Calculated properties

Q: What does DFT (r2SCAN) give for GeSi3O8 in P-4?
A: The formation energy is -2.69 eV/atom.

Task: estimate the hybrid DFT (HSE06) result for Cs5CuAs2 in R-3m.
Answer: formation energy -0.34 eV/atom

Task: estimate the DFT-PBEsol result for InAu5Sb in P4/mmm.
Answer: formation energy -0.03 eV/atom

Task: estimate the DFT (r2SCAN) result for NaGeO6I in P312.
Answer: formation energy -1.16 eV/atom

Task: estimate the DFT (LDA) result for CuAl2-type In2Ag.
Answer: formation energy -0.07 eV/atom

Q: What does MACE-MPA-0 (machine-learned potential) give for LuY2La3Sb3P3 in Cm?
A: The formation energy is -1.36 eV/atom.

Q: What does DFT (LDA) give for InPtSi in F-43m?
A: The formation energy is -0.38 eV/atom.

Q: What does hybrid DFT (HSE06) give for RuIn2 in P4/mmm?
A: The formation energy is -0.20 eV/atom.

Q: What does DFT (LDA) give for bismuth oxyselenide in Immm?
A: The formation energy is -1.05 eV/atom.
When Bi2O2Se (I4/mmm) is measured, the formation enthalpy is -437.7 kJ/mol (298 K, temperature dependence of measured decomposition pressure).

Task: estimate the DFT-PBEsol result for ordered W0.75Mo0.25Si2 in P4/mmm.
Answer: formation energy -0.49 eV/atom

Task: estimate the hybrid DFT (HSE06) result for Sr2CdPSb in Cmc21.
Answer: formation energy -1.00 eV/atom

Q: What does PET-MAD-S 1.6 (machine-learned potential) give for Cs2AsF5 in I4mm?
A: The formation energy is -2.69 eV/atom.